| formula | symmetry | case | measured | method | remark | result |
|---|---|---|---|---|---|---|
| Pb3C2Ge | I-4m2 | - | - | DFT (r2SCAN) | - | N(E) within ~0.2 eV of E$_F$ 0.275 states/eV per atom |
| ZrNi$_4$Zn | F-43m, No. 216 | -1.6% uniaxial strain along [001] | - | DFT-PBEsol | - | N(E) within ~0.2 eV of E$_F$ 0.613 states/eV per atom; E(ε) − E(0) 1.844 meV per atom; σ (uniaxial, tension positive) -2.651 GPa |
| CaLaTi$_2$O$_6$ | Fm-3m, No. 225 | at 3 GPa | - | PBE+U+SOC | - | N(E) within ~0.2 eV of E$_F$ 0.293 states/eV per atom |
| SiZrN$_2$ | P4/mmm, No. 123 | - | - | rev-vdW-DF2 | - | N(E) within ~0.2 eV of E$_F$ 0.416 states/eV per atom; average electron speed at the Fermi level 7.140 10⁵ m/s |
| B8 FeO | P6$_3$/mmc, No. 194 | - | FeO (Fm-3m): ordered moment 4.03 μB (for Fe, for the composition Fe₀.₉₉O, at 8 K, by neutron diffraction, on a powder) | DFT-PBEsol | - | N(E) within ~0.2 eV of E$_F$ 0.785 states/eV per atom; average electron speed at the Fermi level 1.882 10⁵ m/s; maximum atom-resolved spin moment 3.346 μ_B |
| W$_3$Ta$_4$ | R-3m, No. 166 | - | - | DFT-PBEsol | - | N(E) within ~0.2 eV of E$_F$ 0.876 states/eV per atom |
| PtNiCu2Al4 | Pmmm | -2% biaxial strain in the (001) plane | - | DFT-PBE | - | N(E) within ~0.2 eV of E$_F$ 0.256 states/eV per atom; E(ε) − E(0) 5.191 meV per atom; direction-averaged in-plane stress σ$_{ip}$ (positive for tension) -2.604 GPa |
| Ba2TiMoO6 | P4/mmm, no. 123 | -3.6% uniaxial strain along [110], other dimensions held | - | DFT-PBEsol | - | N(E) within ~0.2 eV of E$_F$ 0.227 states/eV per atom; σ (uniaxial, tension positive) -13.73 GPa |
| TaMoS$_2$Te$_2$ | P3m1, No. 156 | - | - | r2SCAN+rVV10 | - | N(E) within ~0.2 eV of E$_F$ 0.535 states/eV per atom |
| Ag$_5$CoSn$_2$ | Pmm2, No. 25 | - | - | r2SCAN+rVV10 | - | N(E) within ~0.2 eV of E$_F$ 0.501 states/eV per atom |
| orthorhombic Ag$_3$Sn | - | +0.75% uniaxial strain along [100] | - | DFT-PBE | - | N(E) within ~0.2 eV of E$_F$ 0.287 states/eV per atom; E(ε) − E(0) 0.187 meV per atom; σ (uniaxial, tension positive) 0.483 GPa |
| NaAg$_3$H$_4$ | Pmmm, No. 47 | - | - | DFT-PBE | - | N(E) within ~0.2 eV of E$_F$ 0.074 states/eV per atom |
| Pd | Fm-3m | - | shear modulus 43.6 GPa (fcc), Young's modulus 112 GPa (in tension), Poisson's ratio 0.39 (fcc, 298 K, annealed) | DFT-PBEsol | - | N(E) within ~0.2 eV of E$_F$ 2.130 states/eV per atom; average electron speed at the Fermi level 2.960 10⁵ m/s; VRH shear modulus G 54.40 GPa; Young's modulus (Voigt–Reuss–Hill average) 150.0 GPa; structural energy difference ΔE relative to the hcp phase -40.25 meV per atom; Poisson's ratio (Voigt–Reuss–Hill average) 0.379 |
| TaNbCN | P3m1, No. 156 | -1.2% biaxial strain in the (0001) plane | - | DFT-PBE | - | N(E) within ~0.2 eV of E$_F$ 0.588 states/eV per atom; E(ε) − E(0) 2.658 meV per atom; direction-averaged in-plane stress σ$_{ip}$ (positive for tension) -2.716 GPa |
| Ba$_3$N | P6$_3$/mcm, No. 193 | - | - | r2SCAN+D4 | - | N(E) within ~0.2 eV of E$_F$ 0.697 states/eV per atom |
| MoHg$_6$ | Fm-3m, No. 225 | - | - | DFT-PBEsol | doubtful | N(E) within ~0.2 eV of E$_F$ 0.384 states/eV per atom |